Calculations on Zn2Sb2O5 (#164) with rev-vdW-DF2 yield a volume of 13 Å³ per atom.

With r²SCAN, we obtain for KSrCO3F (#187) a volume of 16 Å³ per atom. Experiment gives KSrCO3F (P-6m2) a volume of 16.07 Å³/atom (293 K, diffraction).

With LDA, we obtain for Al2PAs (R3m) (+1.5% biaxial strain in the (0001) plane) a volume of 22 Å³ per atom.

With GFN1-xTB (tight binding), we obtain for InAlP2 (P-4m2) (+1% uniaxial strain along [110]) a volume of 24 Å³ per atom.

With GGA-PBE, we obtain for rock salt NbC a volume of 11 Å³ per atom. In the lab, it shows a volume of 11.16 Å³/atom (diffraction).

Calculations on Sn2ZrGeS4Se4 (C2) with r²SCAN yield a volume of 30 Å³ per atom.

Calculations on Ge (#96) (uniaxial strain ∥ [110]: -1.2%) with GFN1-xTB (tight binding) yield a volume of 22 Å³ per atom. Measurements on unstrained Ge (P43212) find a volume of 20.45 Å³/atom (diffraction).

With rigid-ion Morse (force field), we obtain for BaSrTi2O6 (#123) (uniaxial strain ∥ [110]: -1%) a volume of 12 Å³ per atom.

With PET-OMat-S (machine-learned potential), we obtain for Nb4CN3 (#187) a volume of 11 Å³ per atom.

With PET-OMat-S (machine-learned potential), we obtain for ordered Ga0.625Sc0.375N (#156) a volume of 13 Å³ per atom.

With revTPSS, we obtain for luzonite-type In0.25Ga0.75As a volume of 24 Å³ per atom.

With PET-OMat-S (machine-learned potential), we obtain for Hf3VCN3 (#38) a volume of 11 Å³ per atom.

With optB88-vdW, we obtain for rutile-type RuO2 (uniaxial strain ∥ [001]: +1%) a volume of 11 Å³ per atom. Experimentally, unstrained RuO2 (P42/mnm) has a volume of 10.45 Å³/atom (diffraction).

Calculations on rock salt LiH with GGA-PBE yield a volume of 8 Å³ per atom. In experiments on LiH (Fm-3m), the volume is 8.45 Å³/atom (diffraction).

With SevenNet-0 (machine-learned potential), we obtain for InAlSn4O2 (#187) a volume of 24 Å³ per atom.

With LDA, we obtain for PbRu2SnO6 (#123) (at 2 GPa) a volume of 12 Å³ per atom.